Simulation summary

| Formula | Symmetry | System | observed | Functional | Remark | Result |
|---|---|---|---|---|---|---|
| InBi | P4/nmm | +2% uniaxial strain along [110] | unstrained InBi (P4/nmm): volume 29.88 Å³/atom (diffraction) | MACE-MPA-0 (machine-learned potential) | - | atomic volume 31.8 A^3/atom |
| Au3AgO4 | #1 | - | - | r2SCAN meta-GGA | - | atomic volume 15.7 A^3/atom |
| Co6PtGe4 | P3m1 | - | - | DFT (PBEsol) | - | volumetric mass density 9.928 g/cm^3; average distance from each atom to its closest neighbor 2.340 angstrom; unit-cell parameter a 3.949 angstrom; length of lattice vector c 10.39 angstrom; avg. 1NN shell distance (Co site) 2.563 angstrom |
| HfSi3C4 | Amm2 | - | - | DFT (PBEsol) | - | elastic-constant Debye temperature TD 592.8 K; harmonic average of the effective mass of holes over crystal directions 1.422 m_0 |
| TiPdNi4 | F-43m | - | - | WC | - | density of states N(E) averaged over approximately EF ± 0.2 eV 1.077 states/eV per atom |
| CdLiAgSiS4 | #82 | - | - | GAM | - | me* 0.29 m_0 |
| AlIrO4 | #109 | at 7.5 GPa | - | r2SCAN meta-GGA | - | density of states N(E) averaged over approximately EF ± 0.4 eV 0.289 states/eV per atom |
| Sn3Cu7Co2 | #44 | - | - | PBEsol+DMFT | - | largest long-lived d-shell local moment in the paramagnetic state 0.407 Bohr magnetons; max. d-shell μ_inst 1.407 Bohr magnetons; mass enhancement m*/m 1.489 |
| CdSr2O2I2 | #12 | - | - | DFT (PBEsol) | without LO-TO splitting | ω_max(Γ) 531 cm⁻¹ |
| SrMgZnSi2 | I-4m2 | - | - | r2SCAN meta-GGA | - | density of states N(E) averaged over approximately EF ± 0.4 eV 0.232 states/eV per atom |
| ordered CaS0.25Se0.75 | #166 | - | - | PET-MAD-S 1.6 (machine-learned potential) | - | polycrystalline shear modulus in the Voigt-Reuss-Hill approximation 35.99 GPa; VRH-averaged elastic modulus E 88.02 GPa; elastic stiffness constant C11 98.06 GPa; elastic stiffness constant C12 26.63 GPa; elastic stiffness constant C13 33.94 GPa; elastic stiffness constant C33 91.10 GPa |
| Ni8Sb2P | C2/m | on the lattice of Ni8As2P | - | r2SCAN meta-GGA | - | average distance from each atom to its closest neighbor 2.244 angstrom; average nearest-neighbor distance at the 9-coordinate Sb site 2.493 angstrom |
| VSi2C3 | #36 | - | - | HSE06 hybrid DFT | - | net magnetic moment μ 0.17 Bohr magnetons per atom |
| Pd2Mo | #69 | lattice fixed to that of CrPd2 | - | DFT (PBEsol) | - | average distance from each atom to its closest neighbor 2.668 angstrom; average nearest-neighbor distance at the 12-coordinate Mo site 2.679 angstrom |
| Ag2PtTi | #11 | - | - | BEEF-vdW | doubtful: it includes the strain energy of another functional's geometry | E_f -0.26 eV per atom |
| ordered Mg0.5Cd0.5Te0.375S0.125Se0.5 | #1 | - | - | DFT (PBEsol) | - | E_f -0.71 eV per atom |